First-principles data

Crystal & Space group & System & observed & Theory & Remark & Volume per atom [Å3/atom] \\
\hline
Ta$_{8}$Nb$_{2}$Pt & C2/m & - & - & DFT (r2SCAN) & - & 18 \\
ordered Cd$_{0.625}$Hg$_{0.375}$S & P3m1 & (11$\bar{2}$0) plane strained biaxially by +0.8% & - & DFT (r2SCAN) & - & 26 \\
ordered Sn$_{0.5}$Si$_{0.5}$O$_{2}$ & F$\bar{4}$3m & - & - & DFT (r2SCAN) & - & 22 \\
Ru2AgCu5 & P3m1 & - & - & DFT (r2SCAN) & - & 13 \\
V$_{4}$Pd$_{4}$AgAu$_{3}$ & C2 & - & - & DFT (r2SCAN) & doubtful & 15 \\
Ti5Ir6Cu & Immm & - & - & MACE-MPA-0 (machine-learned potential) & - & 15 \\
LaAu$_{4}$In$_{3}$ & P4/mmm & - & - & hybrid DFT (HSE06) & - & 24 \\
ordered TiS$_{0.5}$Se$_{1.5}$ & Pm & - & - & rev-vdW-DF2 & - & 21 \\
Mn$_{2}$Fe$_{2}$Ni$_{3}$ & Imm2 & - & - & MEAM (force field) & - & 12 \\
Y$_{2}$Zr$_{6}$SO & Fm$\bar{3}$m & - & - & DFT-PBEsol & - & 21 \\
TaC & Cmcm & - & TaC (Fm-3m): volume 11.04 Å³/atom (diffraction) & PET-MAD-S 1.6 (machine-learned potential) & - & 12 \\
ordered In$_{0.5}$Al$_{0.5}$BP$_{2}$ & P3m1 & (0001) plane strained biaxially by -3% & - & PET-MAD-S 1.6 (machine-learned potential) & - & 16 \\
C$_{12}$H$_{12}$N$_{2}$Te$_{2}$ & P$\bar{1}$ & 3 GPa & - & HSE06+D3 & - & 10 \\
Y$_{3}$LuS$_{4}$Te$_{2}$ & P$\bar{1}$ & P$\bar{1}$ ordered phase, 43% dissimilar pairs & - & DFT (r2SCAN) & - & 30 \\
C$_{2}$MgN$_{2}$Se$_{2}$ & P2$_{1}$/c & 3 GPa & - & r2SCAN+D3(BJ) & - & 17 \\
cubic cobalt monoxide & Fm$\bar{3}$m & (110) plane strained biaxially by -1.6% & unstrained CoO (Fm-3m): volume 9.65 Å³/atom (diffraction) & DFT-PBEsol & not the ground state & 9 \\
Hf2TaW6 & C2/m & - & - & DFT (r2SCAN) & - & 17 \\
ordered In$_{0.5}$Ga$_{0.5}$AlO$_{3}$ & Cm & - & - & SevenNet-0 (machine-learned potential) & doubtful: it relaxed to a cell whose proportions differ from the given one's by over 8% & 11 \\
silver thiogallate (AgGaS$_{2}$) & P3m1 & uniaxial [11$\bar{2}$0] strain of +1.5% & unstrained AgGaS2 (I-42d): volume 21.30 Å³/atom (diffraction) & SCAN+rVV10 & - & 19 \\
Sr$_{2}$Pt$_{3}$LiBi$_{4}$ & P$\bar{4}$m2 & - & - & HSEsol & - & 25 \\
zinc-blende cadmium sulphide & F$\bar{4}$3m & - & volume 24.81 Å³/atom (diffraction) & DFT (LDA) & - & 24 \\
CrCdO$_{6}$I & P$\bar{3}$1m & - & - & PET-OMat-S (machine-learned potential) & - & 13 \\
C$_{6}$H$_{10}$Cl$_{4}$N$_{4}$Sn & P$\bar{1}$ & - & - & rVV10 & - & 13 \\
TiMnFePt & F$\bar{4}$3m & (001) plane strained biaxially by +0.75% & - & DFT (r2SCAN) & doubtful & 14 \\